Computed values

| Formula | Symmetry | Case | Functional | Remark | Result | measured |
|---|---|---|---|---|---|---|
| NbPS | Immm | +1.5% strain applied along the [100] axis | DFT-PBEsol | - | length of lattice vector a 3.447 Å; b lattice parameter 4.677 Å; c-axis length 11.82 Å; D_calc 5.435 g/cm³; average nearest-neighbor distance 2.448 Å; shortest P–neighbor distance in the first coordination shell 2.226 Å | NbPS (Immm): a = 3.438, b = 4.725, c = 11.88 Å (diffraction, on the paper's own axes); unstrained NbPS (Immm): density 5.29 g/cm³ (powder) |
| cubic gallium monophosphide | - | - | TASK | - | CBM effective mass 0.30 m0 | electron mass 0.25 m_e (n-type, cyclotron mass, B along [100], pulsed-field cyclotron resonance) |
| ordered Hf₀.₃₇₅Zr₀.₃₇₅Ti₀.₂₅O₂ | C2 | - | DFT-PBEsol | doubtful | CBM effective mass 4.75 m0 | - |
| WMoS4 | P-6m2 | - | GW (G0W0@LDA) | - | computed energy band gap 1.17 eV | WMoS4 (alloy, P63/mmc): band gap 1.4 eV (photoluminescence at ambient conditions) |
| L12 Pt₃Pb | - | - | EAM (force field) | - | VRH shear modulus G 7.08 GPa; E_VRH 20.82 GPa; single-crystal elastic constant C11 114.0 GPa; single-crystal elastic constant C12 113.1 GPa; single-crystal elastic constant C44 21.64 GPa; Voigt-Reuss-Hill Poisson ratio ν_VRH 0.469 | - |
| cupric sulfide | P4₂/mmc | +0.5% strain applied along the [110] axis | DFT (LDA) | - | volume 17.0 Å^3/atom | unstrained CuS (P63/mmc): volume 16.96 Å³/atom (295 K, diffraction) |
| lithium orthoantimonate | P4̄3m | - | MACE-MPA-0+D3(BJ) (machine-learned potential) | - | formation energy per atom -1.58 eV per atom | - |
| TaGe | F-43m | - | LDA (VWN) | - | near-Fermi-level density of states (DOS, window half-width ≈ 0.2 eV) 0.899 states/eV per atom; average Fermi velocity 3.535 10⁵ m/s | - |
| SnGeCO | P3m1 | - | DFT-r2SCAN | - | length of lattice vector a 3.684 Å; c-axis length 5.245 Å; D_calc 5.908 g/cm³; average nearest-neighbor distance 2.100 Å | - |
| Pb₂InPO₆ | P4/mmm | - | DFT (LDA) | - | formation energy per atom -1.61 eV per atom | - |
| InBiGaAlSb₄ | Aem2 | - | DFT-r2SCAN | - | volume 34.2 Å^3/atom | - |
| Hf₅ZrN₆ | P2/m | applied [010]–[001] shear of +2.25% | PET-MAD-S 1.6 (machine-learned potential) | - | total energy per atom referenced to zero strain 3.318 meV/atom; tangential stress 4.014 GPa | - |